CuZnCoFeS4 (P2_1) | r2SCAN+rVV10 | net spin moment: 0.00 μB per atom
Cd2Ga3P3Se2 (P2_1) | r2SCAN+rVV10 | net spin moment: 0.00 μB per atom
ScTi3Mn4 (Im-3m), (211) surface plane | r2SCAN meta-GGA (remark: perhaps lowered by a distortion) | specific surface energy: 1.60 J/m^2
HoVO4 (I4_1/a) | r2SCAN, harmonic | lowest zone-center optical phonon frequency from r2SCAN (imaginary modes shown as negative): 117 1/cm | ω_max(Γ) (r2SCAN, no LO-TO splitting): 849 1/cm | lowest cell-doubling phonon frequency (r2SCAN, negative if imaginary): 77 1/cm | max. imag. phonon freq. (r2SCAN, listed as negative, 0 if none): 0 1/cm | max. phonon freq. (r2SCAN): 921 1/cm | average phonon frequency (r2SCAN): 388 1/cm [measured: HoVO4 (I41/amd): highest zone-centre phonon = 891 cm⁻¹ (Raman)]